{"compound": "TiNbB4", "space_group": "P-3m1", "system": "neutral Nb vacancy, 54-atom cell, from the pure elements", "method": "DFT-r2SCAN", "formation energy E_f [eV]": 2.26}
{"compound": "ZrHfO4", "space_group": "I-4m2", "system": "(100) surface, 8.0 Å film", "method": "revPBE", "E_vac − E_VBM [eV]": 6.47}
{"compound": "NbWS2Se2", "space_group": "P-6m2, #187", "system": "P_S, 1 of 8 replaced", "method": "GFN1-xTB (tight binding)", "average DOS within approximately ±0.4 eV of the Fermi level [states/eV per atom]": 0.658}
{"compound": "(1 0 0) NiZnAl4 surface", "space_group": "I422, #97", "system": "12.1 Å thin film", "method": "DFT (LDA)", "average DOS within approximately ±0.2 eV of the Fermi level [states/eV per atom]": 0.442}
{"compound": "(0 1 0) chromium(II) fluoride surface", "space_group": "P21/c, #14", "system": "6.9 Å thin film", "method": "PBE+U", "magnetic moment per atom [μB/atom]": 1.33}
{"compound": "(1 0 0) PtNi2 surface", "space_group": "I4/mmm, #139", "system": "4.0 Å thin film", "method": "DFT (LDA)", "remark": "doubtful: the cell's symmetry or starting geometry may have kept it from a lower structure", "work function [eV]": 5.21}
{"compound": "(0001) beta-silicon nitride surface", "system": "5.8 Å thin film", "method": "HSE06@PBE", "theoretical band gap [eV]": 3.68, "experimental value": "bulk Si3N4 (amorphous): band gap = 5.0 eV (stoichiometric)"}
{"compound": "LiCuBr2", "space_group": "P-4m2, #115", "system": "nanosheet, 2-layer slab", "method": "SevenNet-l3i5+D3(BJ) (machine-learned potential)", "cleavage energy [J/m²]": 0.35}
{"compound": "WS2", "space_group": "P63/mmc", "system": "sheet, 1 layer", "method": "DFT-HSE06", "theoretical band gap [eV]": 2.45, "experimental value": "WS2 (P63/mmc): band gap = 2.38 eV (nanostructure, 1 layer, 300 K, scanning tunnelling spectroscopy)"}
{"compound": "(0 0 1) rock-salt indium monotelluride surface", "system": "12.6 Å thin film", "method": "DFT (LDA)", "remark": "doubtful: it includes the strain energy of another functional's geometry", "γ_surf [J/m²]": 0.38}
{"compound": "(1 0 0) CoNi2Si6 surface", "space_group": "Immm, #71", "system": "3.8 Å thin film", "method": "DFT (LDA)", "average nearest-neighbor distance [Å]": 2.272, "distance between the top and bottom atomic planes of the slab [Å]": 2.011, "closest atom–atom distance [Å]": 2.268}
{"compound": "BN", "space_group": "F-43m", "system": "(110) surface, 10.2 Å film", "method": "vdW-DF-cx", "remark": "doubtful: it includes the strain energy of another functional's geometry", "γ_surf [J/m²]": 3.40}
{"compound": "TiGeSi", "space_group": "Fdd2, #43", "method": "DFT-PBE", "average DOS within approximately ±0.2 eV of the Fermi level [states/eV per atom]": 0.364}
{"compound": "Ga2AlN3", "space_group": "R3, #146", "system": "Ge_Ga (site 2 of 2), 1 of 16 replaced", "method": "DFT (LDA)", "theoretical maximum gap around the Fermi energy [eV]": 2.364, "theoretical occupied-unoccupied gap [eV]": 0.000, "experimental value": "Ga2AlN3 (alloy, P63mc): band gap = 4.09 eV (film, photoluminescence peak)"}
{"compound": "Na2TaNbO6", "space_group": "C2, #5", "method": "MACE-MPA-0+D3(BJ) (machine-learned potential)", "ΔEf [eV/atom]": -2.66}
{"compound": "V3Co", "space_group": "Pm-3n, #223", "system": "Mn_Co, 1 of 8 replaced", "method": "DFT-PBE", "substitution energy E_sub [eV]": 0.10}